Simulation summary

Q: What does rev-vdW-DF2 give for a H_i^0 center in hcp Ru (36-site supercell, all Δμ = 0 relative to the elemental phases) (remark: doubtful: it includes the strain energy of another functional's geometry)?
A: The E_form is 0.50 eV.

Q: What does EAM (force field) give for the (110) surface plane of cubic Co in #225 (slab thickness = 3.7 Å)?
A: The surface energy σ is 3.50 J/m2.
When Co (Fm-3m) is measured, the mean surface energy is 2.282 J/m² (high temperature, near melting point).

Task: estimate the DFT-PBE result for rhombohedral InAlSbBi in #160.
Answer: cell volume per atom 34.6 Å3/atom

Task: estimate the PBE+D3(BJ) result for a 2D slab of orthorhombic TiOBr in #59 (1L nanosheet).
Answer: work function φ 4.77 eV

Task: estimate the hybrid DFT (HSE06) result for the (110) surface plane of tetragonal YScInN3 in #107 (slab thickness = 9.4 Å).
Answer: EA 2.44 eV

Task: estimate the r²SCAN+rVV10 result for rhombohedral In2S3 in #167.
Answer: elastic stiffness c44 23.22 GPa, polycrystalline Poisson's ratio ν (Hill average) 0.353, longitudinal wave speed c_L in a polycrystal 5.020 km/s, polycrystalline transverse sound velocity 2.393 km/s and Debye temperature from elastic constants 285.7 K

Q: What does vdW-DF-cx give for cubic ordered Ta0.5Nb0.5 in #221?
A: The polycrystalline transverse sound velocity is 1.955 km/s and the Debye temperature from elastic constants is 252.3 K.
When Ta0.5Nb0.5 (alloy, Im-3m) is measured, the Debye temperature is 261 K.

Task: estimate the DFT-PBE result for rhombohedral ordered PbS0.8Se0.2 in #166 (remark: doubtful).
Answer: conduction-band effective mass 0.13 mₑ

Task: estimate the GFN1-xTB (tight binding) result for a S_N center (site 2 of 2) in trigonal B3N2P in #156 (1 in every 8 substituted).
Answer: average DOS within approximately ±0.4 eV of the Fermi level 0.117 states/eV per atom

Task: estimate the GFN1-xTB (tight binding) result for In2Ga3AlP6 in Pm.
Answer: cell volume per atom 23.2 Å3/atom

Q: What does LAK give for monoclinic Ti4Nb2C3N3 in #6?
A: The average DOS within approximately ±0.4 eV of the Fermi level is 0.317 states/eV per atom.

Q: What does DFT (LDA) give for monoclinic ordered Mg0.5Zn0.5O in #8?
A: The calculated width of the largest electronic gap close to E_F is 1.641 eV and the calculated HOMO-LUMO energy gap ΔE_HL is 1.641 eV.
As measured, Mg0.5Zn0.5O (alloy, P63mc) has a band gap of 4.5 eV (film).